Computed values

Task: estimate the MS-B86bl result for rhombohedral Al<sub>4</sub>As<sub>3</sub>Sb in R3m, no. 160.
Answer: effective mass of electrons 0.33 m_e

Q: What does PBEsol give for orthorhombic Rb<sub>3</sub>KI<sub>4</sub> in Cmmm, no. 65 (remark: without LO-TO splitting)?
A: The ω<sub>max</sub>(Γ) is 103 1/cm.

Q: What does PET-OMAD-S (machine-learned potential) give for Ti2Ni in I4/mmm (+2.4% biaxial strain in the (001) plane) (remark: without LO-TO splitting)?
A: The ω<sub>max</sub>(Γ) is 313 1/cm.

Task: estimate the HSE06 result for t-HfO<sub>2</sub> (+2% uniaxial deformation along [110]).
Answer: calculated minimum direct band gap 6.234 eV
Measurements on unstrained HfO2 (monoclinic, P21/c) find a smallest direct gap of 5.61 eV (powder, 300 K, diffuse reflectance).

Task: estimate the r2SCAN result for Ge2BiGaTe5 in Cm (on the lattice of Ge2BiSbTe5).
Answer: calculated minimum direct band gap 0.657 eV

Q: What does PBEsol give for MgZnSe2 in R3m?
A: The static dielectric constant κ is 8.8.

Q: What does HSE06 give for trigonal PtZn<sub>2</sub> in P-3m1, no. 164?
A: The electronic density of states near the Fermi level (within about 0.2 eV) is 0.307 states/eV per atom and the Fermi-surface average of v<sub>F</sub> is 10.01 10⁵ m/s.

Task: estimate the r2SCAN+rVV10 result for hexagonal Hf<sub>2</sub>InN in P6<sub>3</sub>/mmc, no. 194.
Answer: electronic density of states near the Fermi level (within about 0.2 eV) 0.339 states/eV per atom

Q: What does PBEsol give for LaPdSn in P-62m (+3% uniaxial strain along [11-20])?
A: The minimum optical phonon frequency ω<sub>min</sub> at the Γ point (imaginary modes negative) is 74.63 1/cm.

Task: estimate the r2SCAN result for hexagonal SrPt<sub>2</sub>Al<sub>9</sub> in P6/mmm, no. 191.
Answer: V/N 19.2 Å³ per atom

Q: What does PBEsol give for Sr2Ni2Si5Ge in Amm2?
A: The minimum optical phonon frequency ω<sub>min</sub> at the Γ point (imaginary modes negative) is 109.7 1/cm.

Task: estimate the PBEsol result for rhombohedral In<sub>3</sub>Al<sub>2</sub>P<sub>2</sub>Sb<sub>3</sub> in R3m, no. 160.
Answer: elastic constant C<sub>44</sub> 23.60 GPa, Poisson's ratio (Voigt–Reuss–Hill average) 0.292, empirical Vickers hardness estimate 3.993 GPa, aggregate compressional wave velocity V<sub>P</sub> 4.330 km/s, polycrystalline shear wave velocity 2.348 km/s and θ<sub>D</sub> from elastic constants 255.1 K

Q: What does PBEsol+U give for Cu2InAlO4 in C2/m (remark: doubtful)?
A: The direction-averaged hole mass m<sub>h</sub> (harmonic mean) is 1.812 m_e.

Task: estimate the rVV10 result for SrSb2O4 in C2/m.
Answer: effective mass of electrons 0.84 m_e

Task: estimate the r2SCAN result for cubic Pd<sub>7</sub>Ga in Fm-3m, no. 225 (lattice fixed to that of Pd<sub>7</sub>Sn).
Answer: calculated band gap 0.00 eV

Task: estimate the r2SCAN+rVV10 result for W3SnSe4Te4 in Pmm2.
Answer: enthalpy of formation -0.13 eV/atom

Task: estimate the PBEsol result for CuAg in Fd-3m.
Answer: electrical resistivity at 300 K 2.7 uOhm cm

Task: estimate the PBEsol result for tetragonal LiAlS<sub>2</sub> in I-42d, no. 122.
Answer: V/N 19.6 Å³ per atom

Q: What does MACE-MPA-0 (machine-learned potential) give for tetragonal W<sub>2</sub>RhCo in I4/mmm, no. 139?
A: The VRH shear modulus G is 134.8 GPa, the Hill-averaged Young's modulus is 352.0 GPa, the elastic constant C<sub>11</sub> is 421.4 GPa, the elastic constant C<sub>12</sub> is 289.6 GPa, the elastic constant C<sub>13</sub> is 197.2 GPa and the elastic constant C<sub>33</sub> is 509.3 GPa.

Task: estimate the HSE06 result for NiSn4 in I4/mmm (+1.2% biaxial strain in the (001) plane).
Answer: minimum optical phonon frequency ω<sub>min</sub> at the Γ point (imaginary modes negative) 19.37 1/cm

Task: estimate the LDA result for TiIn6 in Fm-3m.
Answer: V/N 22.9 Å³ per atom

Q: What does r2SCAN give for monoclinic K<sub>2</sub>Na<sub>2</sub>GeO<sub>4</sub> in C2/m, no. 12 (lattice fixed to that of K<sub>2</sub>Na<sub>2</sub>SnO<sub>4</sub>)?
A: The minimum optical phonon frequency ω<sub>min</sub> at the Γ point (imaginary modes negative) is -251.9 1/cm.

Q: What does PBEsol give for monoclinic Ga<sub>3</sub>AlAs<sub>4</sub> in Cm, no. 8 (remark: without LO-TO splitting)?
A: The ω<sub>max</sub>(Γ) is 348 1/cm.

Q: What does HSE06+BSE give for Mg2SiO4 in P-3m1?
A: The index of refraction at 589 nm (excitons included) is 1.752.
Measurements on Mg2SiO4 (forsterite) find a refractive index of 1.67 (at 589 nm, single value for birefringent crystal).